Simulation summary

compound, space group, theory, result, measured
smithsonite (zinc(II) carbonate), "R-3c, rhombohedral", HSE06, theoretical least direct gap 6.82 eV, -
caesium thiocyanate (CsSCN), "Pnma, orthorhombic", HSE06, theoretical least direct gap 5.45 eV, -
ZnSnSbP, "Cc, monoclinic", HSE06, theoretical least direct gap 0.93 eV; theoretical band gap with spin-orbit coupling 0.85 eV, -
Li2Tl2SnTe4, "P42/mcm, tetragonal", HSE06, theoretical least direct gap 1.06 eV; theoretical band gap with spin-orbit coupling 0.69 eV, -
spinel mercury chromite, -, HSE06, theoretical least direct gap 3.09 eV; theoretical band gap with spin-orbit coupling 2.41 eV, -
NiVO4, "C2/m, monoclinic", HSE06, theoretical least direct gap 1.63 eV, -
Ga4ZrO8, "C2/m, monoclinic", HSE06, theoretical least direct gap 4.71 eV; density 5.40 g/cm³; energy above competing phases 31 meV/atom, -
WO2ClF, Cc, HSE06, theoretical least direct gap 3.78 eV, -
PdB2O4, "I-42d, tetragonal", HSE06, theoretical least direct gap 2.99 eV, -
trimagnesium diborate (Mg3(BO3)2), "Pnnm, orthorhombic", HSE06, theoretical least direct gap 7.62 eV, -
zincospiroffite (Zn2Te3O8), -, HSE06+D3, theoretical least direct gap 4.84 eV; theoretical band gap with spin-orbit coupling 4.77 eV; density 5.75 g/cm³; energy above competing phases -8 meV/atom, "band gap 3.75 eV (single crystal, optical absorption)"
HgSO4, Pmn21, HSE06, theoretical least direct gap 3.72 eV; theoretical band gap with spin-orbit coupling 3.13 eV, "band gap 4.13 eV (298 K, UV-Vis-NIR transmittance)"
BaMg2S3, "C2/m, monoclinic", HSE06, theoretical least direct gap 2.91 eV, -
Hg2ZnTe2S, "Cmc21, orthorhombic", HSE06, theoretical least direct gap 0.79 eV; theoretical band gap with spin-orbit coupling 0.64 eV, -
Sr3Al3N5, "P-1, triclinic", HSE06, theoretical least direct gap 3.60 eV, -
baddeleyite-type tantalum oxide nitride, -, r²SCANh, theoretical least direct gap 3.30 eV; theoretical band gap with spin-orbit coupling 3.06 eV; density 11.02 g/cm³; energy above competing phases -55 meV/atom, "smallest direct gap 2.67 eV (powder, optical), band gap 2.5 eV"
AgIn3As2Te2, "P-4m2, tetragonal", HSE06, theoretical least direct gap 0.42 eV; theoretical band gap with spin-orbit coupling 0.25 eV, -
CsN3O4, Pca21, HSE06, theoretical least direct gap 4.60 eV; theoretical band gap with spin-orbit coupling 4.60 eV, -
HgIn2Se4, I-4, HSE06, theoretical least direct gap 1.45 eV, band gap 1.45 eV
CdIn2SnAs4, "I-42m, tetragonal", HSE06+D3, theoretical least direct gap 0.51 eV; theoretical band gap with spin-orbit coupling 0.41 eV; density 5.80 g/cm³; energy above competing phases 2 meV/atom, -
strontium orthoplumbate (Sr2PbO4), "Pbam, orthorhombic", HSE06, theoretical least direct gap 2.89 eV; theoretical band gap with spin-orbit coupling 2.67 eV, "band gap 1.75 eV (orthorhombic Pbam, powder, 300 K, UV-Vis diffuse reflectance), optical gap 1.75 eV (roughly, at room temperature, by diffuse reflectance, on a powder)"
vanadium(III) oxide bromide (VOBr), "Pmmn, orthorhombic", r²SCAN+U+rVV10, theoretical least direct gap 1.51 eV, -
Hf3GeO8, I-42m, HSE06, theoretical least direct gap 6.56 eV; theoretical band gap with spin-orbit coupling 6.35 eV, -
InSbO4, Cmmm, HSE06+D3, theoretical least direct gap 2.78 eV; theoretical band gap with spin-orbit coupling 2.79 eV; density 6.93 g/cm³; energy above competing phases 25 meV/atom, InSbO4 (monoclinic): density 6.89 g/cm³
RbAgHfTe3, P21/m, HSE06, theoretical least direct gap 0.80 eV; theoretical band gap with spin-orbit coupling 0.61 eV, -
hexagonal GST147, -, HSE06, theoretical least direct gap 0.34 eV; theoretical band gap with spin-orbit coupling 0.06 eV, "GeSb4Te7 (amorphous): optical gap 0.5 eV (film, optical transmission)"
Tl2CdSnTe4, "I-42m, tetragonal", HSE06, theoretical least direct gap 1.13 eV; density 7.03 g/cm³; energy above competing phases -12 meV/atom, -
Hg2MnBr6, "P-31m, trigonal", HSE06, theoretical least direct gap 2.71 eV, -
CoNbO4, "C2/m, monoclinic", HSE06, theoretical least direct gap 3.36 eV; theoretical band gap with spin-orbit coupling 3.37 eV, -
MgSnP2, I-42d, HSE06+D3, theoretical least direct gap 2.26 eV; theoretical band gap with spin-orbit coupling 2.24 eV; density 3.55 g/cm³; energy above competing phases 21 meV/atom, -
C4H10N2S, "P21/c, monoclinic", HSE06, theoretical least direct gap 4.57 eV, -
HfGe2O6, "C2/c, monoclinic", HSE06, theoretical least direct gap 5.93 eV; theoretical band gap with spin-orbit coupling 5.90 eV, -